C6H3F5O3Se in P-1, no. 2, under 1 GPa
functional: DD-r²SCANH
computed energy gap: 6.50 eV

phosphorus (P) in Pa-3, no. 205, under 1.5 GPa
functional: HSEsol
computed energy gap: 0.00 eV
experiment: P (black phosphorus) at ambient pressure: band gap = 0.3 eV (layered)

cobalt (Co) in R-3m, no. 166
functional: LDA
computed energy gap: 0.00 eV
experiment: Co (phase not stated): band gap = 0 eV (a metal, no gap)

PbZnTe2 in P3m1, no. 156, using the HgZnTe2 cell parameters
functional: PBEsol+D3
computed energy gap: 0.00 eV

CuInSi2O6 in R3, no. 146
functional: GW (G0W0@r²SCAN)
computed energy gap: 2.12 eV

AgAuSnO2 in C2/c, no. 15
functional: LAK
computed energy gap: 1.05 eV

Mn3Fe2Ni2 in R3m, no. 160
functional: PBEsol
computed energy gap: 0.00 eV

TlNiGaF6 in P312, no. 149
functional: TPSS
computed energy gap: 2.35 eV

Al5PAs3Sb in C2, no. 5, ordered C2 structure with 50% unlike-atom pairs
functional: DD-RSH-CAM
computed energy gap: 1.94 eV

Hf5MoNi4 in P4/mmm, no. 123, using the Hf5MoRu4 cell parameters
functional: HSE06
computed energy gap: 0.00 eV

Sr3HfTiO7 in I4mm, no. 107, ε_biax = +2.25% in the (110) plane
functional: PBEsol
computed energy gap: 1.81 eV

Ca2CdAsBi in Cmc21, no. 36
functional: PBEsol
remark: doubtful: the gap is so narrow that the bands may be crossed or inverted
computed energy gap: 0.13 eV

V3CAs in Cmcm
functional: LDA
computed energy gap: 0.00 eV

Ag2BiGaSe4 in P-1, no. 2, P-1 ordering
functional: HSE06
remark: doubtful: the cells may differ in a second way, such as a distortion that only some of them made, so their differences needn't come from the stated change
computed energy gap: 1.49 eV

AgCd2GaSe4 in Cm, no. 8, ε_biax = +1% in the (010) plane
functional: r²SCANh
computed energy gap: 0.59 eV
experiment: unstrained AgCd2GaSe4 (Pmn21): band gap = 1.7 eV (293 K, optical absorption edge)

CaPtO3 in Cmcm
functional: PBEsol
computed energy gap: 1.17 eV

C40 tantalum disilicide, uniaxially strained by +1% along [11-20]
functional: HSE06
computed energy gap: 0.00 eV
experiment: unstrained TaSi2 (P6422): band gap = 0 eV (a metal, no gap)

Ba4Hg2AsP3 in P1, P1 order with 44% unlike pairs
functional: HSE06
computed energy gap: 0.88 eV

carbon diselenide (CSe2) in Pnma, no. 62
functional: DD-PBE0+SOC
computed energy gap: 3.50 eV

MnPd3Zn4 in P4/mmm, no. 123, ε_biax = -1% in the (001) plane
functional: PBEsol+DMFT
computed energy gap: 0.00 eV

CaK2Se2 in P-3m1, no. 164
functional: RS-DDH
computed energy gap: 3.45 eV

Na2Ba2UO2S4 in P-1, +4.5% biaxial strain in the (001) plane, other dimensions held
functional: HSE06
computed energy gap: 2.62 eV

Ta3Nb2Rh in P4/mmm, no. 123, ε_biax = +1.5% in the (001) plane
functional: PBEsol
computed energy gap: 0.00 eV

Cd5SSeTe3 in R3m, no. 160
functional: TM
computed energy gap: 0.36 eV

GeSn4S7Se3 in P3m1, no. 156
functional: HSE06
computed energy gap: 0.75 eV

MnFe2Co4Pt2 in P3m1, no. 156, ε_biax = +1% in the (0001) plane
functional: HSE06
computed energy gap: 0.00 eV

Ag2AlGaO4 in P2/m, on the lattice of Ag2ScAlO4
functional: optB86b-vdW
computed energy gap: 1.00 eV

ScPtCuZn in F-43m, no. 216
functional: LDA
computed energy gap: 0.00 eV

Y2CoIr2Au in C2/m, no. 12
functional: r2SCAN
computed energy gap: 0.00 eV

Na4Cu2I5Cl in C2/m, no. 12
functional: HSE12
computed energy gap: 3.44 eV

CdHgZn2S4 in I-42m, no. 121
functional: PBEsol
computed energy gap: 0.94 eV

Hg5Se4Te in R3m, no. 160
functional: r2SCAN
computed energy gap: 0.00 eV